First-principles data

ordered Al$_{3}$Si$_{0.5}$Ge$_{0.5}$ (P-6m2, #187) was studied in LDA, where its bulk modulus K equals 81 GPa.
Within GFN1-xTB (tight binding), B$_{5}$P$_{3}$As$_{2}$ (Imm2, #44) is found to have a bulk modulus K of 160 GPa.
Experimentally, Ta (Im-3m) has a bulk modulus of 191 GPa (bcc). Within PET-OMat-S (machine-learned potential), Ta (Im-3m) is found to have a bulk modulus K of 187 GPa.
BaScO$_{2}$F (P4/mmm, #123) was studied in r²SCAN+rVV10, where its bulk modulus K equals 133 GPa.
Within PET-OMat-S (machine-learned potential), Ag$_{2}$CuAl$_{2}$ (C2/m, #12) is found to have a bulk modulus K of 95 GPa.
RuIrPtNiAl$_{4}$ (Pmmm, #47) was studied in PET-OMat-S (machine-learned potential), where its bulk modulus K equals 191 GPa.
Within PET-OMAD-S (machine-learned potential), Ti$_{3}$CN$_{2}$ (Immm, #71) is found to have a bulk modulus K of 274 GPa.
ordered Al$_{0.25}$In$_{0.75}$Sb (P-43m, #215) was studied in PBE, where its bulk modulus K equals 40 GPa.
Ta2Nb4HgSn (Pm) was studied in SevenNet-l3i5 (machine-learned potential), where its bulk modulus K equals 172 GPa.
Experimentally, AlSb (F-43m) has a bulk modulus of 58.2 GPa. B3 AlSb was studied in MACE-MPA-0 (machine-learned potential), where its bulk modulus K equals 54 GPa.
ordered Ta$_{0.5}$Nb$_{0.5}$C (Pm, #6) was studied in MACE-MPA-0 (machine-learned potential), where its bulk modulus K equals 271 GPa.
Mg6As2PBr3 (R32) was studied in PET-OMAD-S (machine-learned potential), where its bulk modulus K equals 44 GPa.